Hf2WAl3 [R-3m, rhombohedral]
functional: HISS
remark: without LO-TO splitting
highest-frequency Γ mode without LO–TO splitting: 498 1/cm

Ti2InO [P63/mmc]
functional: HSE
remark: without LO-TO splitting
highest-frequency Γ mode without LO–TO splitting: 467 1/cm

NaBrF2 [P63/mmc, hexagonal], at 16 GPa
functional: GGA-PBEsol
remark: without LO-TO splitting
highest-frequency Γ mode without LO–TO splitting: 615 1/cm

Hf3NbN4 [Pmmm, orthorhombic]
functional: GGA-PBEsol
remark: without LO-TO splitting
highest-frequency Γ mode without LO–TO splitting: 564 1/cm

Hf2PdAg [Fm-3m, cubic]
functional: MACE-MPA-0 (machine-learned potential)
remark: without LO-TO splitting
highest-frequency Γ mode without LO–TO splitting: 113 1/cm

PbZn3SSe3 [Pmm2, orthorhombic]
functional: r²SCAN
remark: without LO-TO splitting
highest-frequency Γ mode without LO–TO splitting: 283 1/cm

CuGaO2 [I-42d, tetragonal]
functional: PET-OMAD-S (machine-learned potential)
remark: without LO-TO splitting
highest-frequency Γ mode without LO–TO splitting: 637 1/cm
experiment: CuGaO2 (rhombohedral delafossite, R-3m): highest zone-centre phonon = 729 cm⁻¹ (Raman spectroscopy)

BaPdNiSi [R3m, rhombohedral]
functional: MACE-MPA-0 (machine-learned potential)
remark: without LO-TO splitting
highest-frequency Γ mode without LO–TO splitting: 299 1/cm

Na2TlPSe4 [I-42m, tetragonal], at 4 GPa
functional: HSE
remark: without LO-TO splitting
highest-frequency Γ mode without LO–TO splitting: 450 1/cm

AgHS [Aem2, orthorhombic], -0.75% (100) biaxial strain
functional: DFT-LDA
remark: doubtful: it relaxed to a cell whose proportions differ from the given one's by over 8%; without LO-TO splitting
highest-frequency Γ mode without LO–TO splitting: 2106 1/cm

Mg2Al2S3Te2 [P-3m1]
functional: r2SCAN+D3(BJ)
remark: without LO-TO splitting
highest-frequency Γ mode without LO–TO splitting: 574 1/cm

In2GaAlN4 [I-4]
functional: GGA-PBEsol
remark: without LO-TO splitting
highest-frequency Γ mode without LO–TO splitting: 670 1/cm

KCl2 [I4/mmm, tetragonal]
functional: MACE-MPA-0 (machine-learned potential)
remark: without LO-TO splitting
highest-frequency Γ mode without LO–TO splitting: 381 1/cm

L12 Pt3Ag [Pm-3m, cubic], uniaxial strain ε = +0.8% along [001]
functional: r²SCAN
remark: without LO-TO splitting
highest-frequency Γ mode without LO–TO splitting: 198 1/cm

Gd5In [P4/mmm]
functional: GGA-PBEsol
remark: without LO-TO splitting
highest-frequency Γ mode without LO–TO splitting: 121 1/cm

Ar [Pm-3n], at 1.5 GPa
functional: vdW-DF2
remark: doubtful: the pseudopotential, basis or grid may have caused an error; without LO-TO splitting
highest-frequency Γ mode without LO–TO splitting: 174 1/cm

ZrMo2NbN4 [P4/mmm, tetragonal]
functional: GGA-PBEsol
remark: without LO-TO splitting
highest-frequency Γ mode without LO–TO splitting: 584 1/cm

CaH4S2Br2 [C2/m, monoclinic]
functional: r²SCAN
remark: without LO-TO splitting
highest-frequency Γ mode without LO–TO splitting: 2619 1/cm

orthorhombic InVO4
functional: PET-OMAD-S (machine-learned potential)
remark: without LO-TO splitting
highest-frequency Γ mode without LO–TO splitting: 922 1/cm
experiment: highest zone-centre phonon = 918 cm⁻¹ (Raman)

La2ScCu [P4mm, tetragonal]
functional: HSE
remark: without LO-TO splitting
highest-frequency Γ mode without LO–TO splitting: 168 1/cm

CuGa3As2Te2 [P-4m2]
functional: PET-OMat-S (machine-learned potential)
remark: without LO-TO splitting
highest-frequency Γ mode without LO–TO splitting: 245 1/cm

Ba2V2Se2OF2 [I4/mmm, tetragonal], uniaxial ε_[100] = +1.5%, ε_⊥ = 0
functional: r²SCAN
remark: not the ground state; without LO-TO splitting
highest-frequency Γ mode without LO–TO splitting: 356 1/cm

Nb6As5P [P-62m, hexagonal]
functional: MACE-MPA-0 (machine-learned potential)
remark: without LO-TO splitting
highest-frequency Γ mode without LO–TO splitting: 274 1/cm

Mg2Rh3In [Cmmm, orthorhombic], uniaxial strain ε = -2.25% along [100]
functional: HSE
remark: without LO-TO splitting
highest-frequency Γ mode without LO–TO splitting: 319 1/cm